DFT results

| compound | symmetry | case | theory | remark | result | experimental value |
|---|---|---|---|---|---|---|
| InGaSeTe | Cm, monoclinic | biaxial ε∥ = -1%, (100) plane | MACE-MPA-0 (machine-learned potential) | - | elastic strain energy 1.556 meV per atom; average of the two in-plane principal stresses (tension taken as positive) -0.972 GPa | - |
| Hg3Cd3STe5 | Pmmm, orthorhombic | - | DFT (PBE) | - | density of states N(E) averaged over approximately EF ± 0.4 eV 0.380 states/eV per atom | - |
| Y2AuCuSb4 | P-4m2, tetragonal | - | DFT (PBEsol) | - | density of states N(E) averaged over approximately EF ± 0.2 eV 0.299 states/eV per atom | - |
| CoAl2O4 spinel | - | biaxial ε∥ = +1.2%, (001) plane | hybrid DFT (HSE06) | - | net magnetic moment μ 0.00 μB per atom | - |
| MgNi2O3 | P-3m1 | -1% biaxial strain in the (0001) plane | DFT (PBEsol) | doubtful: the gap is so narrow that the bands may be inverted | mh* (harmonic average over directions) 1.392 m0 | - |
| AlN | P63/mmc, hexagonal | - | GLLB-SC | - | calculated lowest direct band-gap energy E_dir 4.566 eV | AlN (F-43m): smallest direct gap = 5.93 eV (film, spectroscopic ellipsometry) |
| MnTe | R-3m, rhombohedral | - | DFT (r2SCAN) | - | calculated band-gap energy 0.41 eV | MnTe (NiAs type, P63/mmc): band gap = 1.27 eV |
| WMoSe2Te2 | P3m1, trigonal | biaxial ε∥ = +2.25%, (0001) plane | r²SCAN+rVV10 | without LO-TO splitting | highest-frequency Γ mode without LO–TO splitting 332 cm^-1 | - |
| Zn2PCl | P3m1, trigonal | - | hybrid DFT (HSE06) | - | calculated lowest direct band-gap energy E_dir 0.437 eV | - |
| CdZn3Te4 | P3m1 | +1.5% uniaxial strain along [0001], other dimensions held | PBE0 | - | calculated lowest direct band-gap energy E_dir 2.229 eV | - |
| HfTiN2 | P4/mmm | +3% biaxial strain in the (001) plane, other dimensions held | DFT (PBE) | - | density of states N(E) averaged over approximately EF ± 0.2 eV 0.434 states/eV per atom; mean magnitude of the group velocity on the Fermi surface 7.023 10⁵ m/s | - |
| Hf3CN | R3m | - | DFT (PBE) | - | density of states N(E) averaged over approximately EF ± 0.2 eV 0.598 states/eV per atom | - |
| Al2B2N3As | P-6m2 | - | DFT (r2SCAN) | - | mh* (harmonic average over directions) 0.183 m0 | - |
| KLaTi2O6 | Amm2 | +1% uniaxial strain along [001] | PBEsol+U | - | calculated lowest direct band-gap energy E_dir 2.832 eV | - |
| ordered CdS0.5Te0.5 | P3m1, trigonal | uniaxially strained by -0.5% along [11-20] | hybrid DFT (HSE06) | - | calculated band-gap energy 0.82 eV | - |
| Sr2HfTiO6 | P4/mmm, tetragonal | under an applied pressure of 12 GPa | DFT (PBEsol) | - | cell length a 5.531 Å; unit-cell edge length c 3.940 Å; density 6.855 g/cm³; nearest-neighbor distance averaged over all atoms 2.095 Å | - |